Simulation summary

wurtzite CdS by AM05 -> calculated direct gap Eg^dir 1.19 eV; vs measured: band gap = 2.4 eV (295 K)
chalcopyrite AgAlS₂ by HSE06 -> calculated direct gap Eg^dir 3.15 eV; vs measured: band gap = 3.13 eV (chalcopyrite)
KCu₄AsS₄ (P2₁, no. 4) by PBEsol -> calculated direct gap Eg^dir 1.10 eV
IrS₂ (Pnma, no. 62) by vdW-DF3-opt2 -> calculated direct gap Eg^dir 0.59 eV; vs measured: optical gap = 0.9 eV (300 K, direct)
orthorhombic SrZrO₃ (Pnma, no. 62), r²SCAN-relaxed geometry by HISS -> calculated direct gap Eg^dir 6.20 eV
Nb₃Se₅Cl₇ (P2₁/m, no. 11) by HSE06+D3 -> calculated direct gap Eg^dir 2.04 eV; vs measured: band gap = 1.49 eV (monoclinic, 300 K)
monoclinic HfO₂, r²SCAN-relaxed geometry by HLE17 -> calculated direct gap Eg^dir 4.52 eV; vs measured: smallest direct gap = 5.61 eV (monoclinic, powder, 300 K, diffuse reflectance)
CsYHgSe₃ (Cmcm, no. 63), r2SCAN+rVV10 optimized structure by G0W0 from r2SCAN -> calculated direct gap Eg^dir 2.88 eV; vs measured: band gap = 2.54 eV (orthorhombic, single crystal, (001) face, measured on (001) crystal face)
α-Mg₃Sb₂, r2SCAN+rVV10 optimized structure by r2SCANh -> calculated direct gap Eg^dir 2.18 eV
TbInO3 (P63cm), on the r2SCAN structure by mBJ (remark: 4f levels left out) -> calculated direct gap Eg^dir 3.97 eV
CsSnI₃ (Pnma, no. 62), r2SCAN+rVV10 optimized structure by HLE17 (remark: it relaxed far from the starting structure) -> calculated direct gap Eg^dir 1.43 eV
SrTa2O6 (Pnma) by r2SCANh -> calculated direct gap Eg^dir 4.68 eV; vs measured: band gap = 4.4 eV (orthorhombic)